rhombohedral Al2 As2 In3 Sb3 (space group R3m) by GGA-PBEsol -> ΔH$_{f}$ -0.1 eV/atom
TiPdGe (space group F-43m) by GGA-PBEsol -> mean atomic volume 17 A^3/atom; vs measured: TiPdGe (P-62m): volume 15.52 Å³/atom (293 K, diffraction)
NaSc2SbO6 (space group R3) by HSE (remark: doubtful) -> orientationally averaged effective hole mass (harmonic average) 4.445 m_0
trigonal Br4 Cl2 Ge3 (space group P$\bar{3}$m1), under biaxial strain of +3.6% in the (0001) plane by rev-vdW-DF2 -> mean atomic volume 29 A^3/atom
tetragonal Pb1 Te3 (space group P4/nmm) by MACE-MPA-0 (machine-learned potential) -> VRH shear modulus G 11.73 GPa, aggregate Young's modulus Y (VRH) 31.90 GPa, C11 55.30 GPa, C12 43.08 GPa, C13 17.80 GPa, C33 74.51 GPa
MnP-type VS by r²SCAN -> largest V–ligand distance in the first coordination shell 2.521 Å
orthorhombic SiS$_{2}$ (space group Ibam), under biaxial strain of -1.5% in the (010) plane by SevenNet-0+D3(BJ) (machine-learned potential) -> mean atomic volume 23 A^3/atom; vs measured: unstrained SiS2 (Ibam): volume 24.96 Å³/atom (diffraction)
monoclinic Al5 As5 In1 Sb1 (space group Cm) by HSE -> theoretical lowest direct bandgap 1.722 eV
orthorhombic PdGe, under biaxial strain of -1.2% in the (001) plane by r²SCAN -> density of electronic states g(E) within roughly 0.2 eV on either side of the Fermi level 0.247 states/eV per atom, total energy per atom referenced to zero strain 2.923 meV per atom, average in-plane stress (tensile positive) -2.306 GPa
orthorhombic Pd3 S1 (space group Cmcm), under biaxial strain of +2% in the (010) plane by r2SCAN+D3(BJ) -> density of electronic states g(E) within roughly 0.2 eV on either side of the Fermi level 0.370 states/eV per atom, total energy per atom referenced to zero strain 6.402 meV per atom, average in-plane stress (tensile positive) 3.147 GPa
tetragonal Co4 Cu1 Mo1 (space group I422) by GGA-PBEsol -> ΔH$_{f}$ 0.5 eV/atom
trigonal In1 Mg2 Y3 (space group P$\bar{3}$m1) by PET-OMat-S (machine-learned potential) -> C44 24.39 GPa, isotropic Poisson ratio (VRH) 0.251, polycrystalline longitudinal elastic wave velocity v$_{l}$ 4.373 km/s, shear sound speed (polycrystalline) 2.523 km/s, Debye temperature derived from elastic moduli 278.0 K
tetragonal Bi1 Nb1 Ti1 (space group P4/nmm) by HSE (remark: without LO-TO splitting) -> highest-frequency Γ mode without LO–TO splitting 275 cm-1
trigonal Mg1 O2 Zn1 (space group P3m1), uniaxially strained by +3% along [11$\bar{2}$0], zero transverse strain by LDA+U -> total energy per atom referenced to zero strain 6.062 meV per atom, applied uniaxial stress (σ > 0 for tension) 6.417 GPa
cubic Be1 Hg3 S4 (space group P$\bar{4}$3m) by HSE -> electron effective mass 0.14 m_0
hexagonal WC, under biaxial strain of +1.5% in the (11$\bar{2}$0) plane by r²SCAN -> unit-cell parameter a 2.939 Å, lattice parameter c 2.879 Å, theoretical density 15.27 g/cm³, mean NN distance 2.213 Å, distance from tungsten to the closest atom in its first coordination shell 2.213 Å, largest W–ligand distance in the first coordination shell 2.229 Å; vs measured: unstrained WC (P-6m2): density 15.63 g/cm³ (given as specific gravity); unstrained WC (WC type, P-6m2): a = 2.9, c = 2.828 Å